DFT results

* BaCeCuSe₂S (Cmcm, #63): r2SCAN+rVV10 shifted to the HSE06 gap theoretical onset above band gap 1.04 eV, onset of direct absorption at 10 per μm 4.47 eV, direct absorption at 589 nm 0.00 per μm, efficiency of an ideal solar cell 0.5 μm thick by direct absorption 6.3 %
* Li₅SbO₅ (C2/m, #12): DFT-r2SCAN gap slope with pressure 48.7 meV/GPa, theoretical gap slope with log volume -4.96 eV, theoretical least direct gap slope with log volume -6.10 eV, hydrostatic bulk modulus 102 GPa
* TlCl₄ (C2/m, #12): r2SCAN+rVV10 volume 32.2 Å³ per atom
* Ba2Cu2PaSe5 (C2/m): r2SCAN+rVV10 shifted to the HSE06 gap refractive index at long wavelengths 2.57, electronic permittivity 6.59, refractive index at 589 nm 2.76, birefringence at long wavelengths 0.130, birefringence at 589 nm 0.162, onset of direct absorption at 1 per μm 1.70 eV
* vanadium pentafluoride (P2₁2₁2₁, #19): r2SCAN+rVV10 mean Bader charge (V) 2.61 e, mean Bader charge (F) -0.52 e
* Fr2PdS2 (Immm): r2SCAN+rVV10 mean Bader basin volume (Fr) 37.2 Å³, mean Bader basin volume (Pd) 20.9 Å³, mean Bader basin volume (S) 27.1 Å³
* AgAu₆ (P4/mmm, #123): DFT-r2SCAN states at Fermi level with spin-orbit coupling 0.24 per eV per atom
* Ba2AgIn3Al4 (P-4m2): DFT-r2SCAN volume 25.8 Å³ per atom
* La2FeAuN (P4/mmm): DFT-r2SCAN nearest neighbours (Fe–N) 1.85 Å, nearest neighbours (La–N) 2.66 Å, nearest neighbours (La–Au) 3.24 Å
* K2BeSnCl6 (R3): r2SCAN+SOC valence spin splitting 4 meV, conduction spin splitting 11 meV, conduction spin splitting coefficient α 0.14 eV Å
* Tl₂BaP₄O₁₂ (I4̄, #82): DFT-r2SCAN hole mass (in the ab plane) 1.8 m_e, hole mass (along c) 2.6 m_e
* RbBe₂F₅ (C2, #5): DFT-r2SCAN hole mass (at 22° from c) 5.9 m_e, hole mass (along b) 8.6 m_e, hole mass (at 12° from [101]) 34 m_e
* AgMn₂Se₄ (P2/m, #10): DFT-r2SCAN field gradient Vzz (Ag) 1.92 ×10²¹ V/m², field gradient's asymmetry (Ag) 0.99
* CaRhZnGa₂ (I4̄m2, #119): DFT-r2SCAN quadrupole coupling size (Ga) 16.8 MHz, highest NQR line (Ga) 8.96 MHz
* Ba₁₂Au₅In (Immm, #71): DFT-r2SCAN nearest neighbours (Au–Au) 2.95 Å, nearest neighbours (Ba–Au) 3.29 Å, nearest neighbours (Ba–In) 3.82 Å
* CaAlGe (P-6m2): DFT-r2SCAN unscreened plasma energy of free electrons 2.44 eV, least unscreened plasma energy over polarisations 1.73 eV, lowest plasmon 13.58 eV, sunlight absorbed by an opaque piece 54 %, daylight through a 10 nm film 29 %, width of hyperbolic range 0.00 eV
* Ti₄AuC₂ (Cmcm, #63): DFT-r2SCAN mean Bader charge (Ti) 1.49 e, mean Bader charge (Au) -1.89 e, mean Bader charge (C) -2.05 e
* La₄NiPd (P4/mcc, #124): DFT-r2SCAN electrons per atom (filled shells, Pd 4d) 9.2, band centre from the Fermi level (filled shells, Pd 4d) -3.33 eV
* La₄Ag (I4/mmm, #139): DFT-r2SCAN mean Bader charge (La) 0.35 e, mean Bader charge (Ag) -1.39 e
* ZrPd3 (Pm-3m): DFT-r2SCAN volume 16.0 Å³ per atom; vs expt.: ZrPd3 (P63/mmc): volume 15.74 Å³/atom (diffraction)
* Cs₃Mn₂Cl₂F₅ (I4/mmm, #139): r2SCAN+U hole mass (in the ab plane) 28 m_e, hole mass (along c) 25 m_e
* ordered AlSb₀.₅P₀.₅ (I4̄2d, #122): r2SCAN+rVV10 energy above hull 36 meV/atom, cohesive energy 3.90 eV/atom, density 3.52 g/cm³, formation energy with spin-orbit coupling -0.446 eV/atom
* K₃BiTa₂O₉ (P3̄m1, #164): DFT-HSE06 theoretical least direct gap 3.31 eV, theoretical band gap with spin-orbit coupling 3.02 eV, theoretical least direct gap with spin-orbit coupling 3.35 eV
* Cs₃ClF₆ (Immm, #71): DFT-r2SCAN field gradient Vzz (Cl) -71.4 ×10²¹ V/m², field gradient's asymmetry (Cl) 0.00, quadrupole coupling size (Cl) 141 MHz, highest NQR line (Cl) 70.5 MHz